Simulation summary

## NbS (P-3m1), Hf substituting for Nb, 1 in 18
r2SCAN+SOC results
density of states within about 0.4 eV of the Fermi level: 0.590 states/eV per atom

## CsNpCuS3 (Cmcm, orthorhombic), Ni_Cu defect, 1-in-6 replacement
PBEsol results
remark: doubtful
density of states within about 0.4 eV of the Fermi level: 0.984 states/eV per atom
spin polarisation near the Fermi level: 99.07 %
net spin moment of the cell: 17 μB
largest spin moment on one atom: 2.901 μB

## (010)-oriented FeGeOS surface (P212121, orthorhombic), t_film = 7.2 Å
PBEsol results
magnetic moment: 0.48 μB per atom

## ScPdCu (Cmcm), neutral Pd-on-Cu antisite, 36-atom cell
r2SCAN results
mean outward shift of the defect site's first shell of neighbours: 0.023 Å
largest shift of a host atom: 0.083 Å

## NiB (C2/c, monoclinic), neutral H_i defect, supercell of 32 atoms
r2SCAN results
density of states within about 0.4 eV of the Fermi level: 0.432 states/eV per atom

## InAl2C (C2/m)
SevenNet-l3i5 (machine-learned potential) results
shear modulus (Hill average): 16.54 GPa
Young's modulus (Hill average): 46.34 GPa
Poisson's ratio (Hill average): 0.401
longitudinal speed of sound in a polycrystal: 4.819 km/s
transverse speed of sound in a polycrystal: 1.959 km/s
elastic Debye temperature: 254.8 K

## CuWO4 (P21/c, monoclinic)
N12 results
remark: not the ground state
density of states within about 0.4 eV of the Fermi level: 0.289 states/eV per atom
spin polarisation near the Fermi level: -25.91 %
largest spin moment on one atom: 0.528 μB
observed: CuWO4 (P-1): ordered moment = 0.67 μB (for Cu)

## HfAg5 (P4/mmm, tetragonal)
HISS results
density of states within about 0.4 eV of the Fermi level: 0.420 states/eV per atom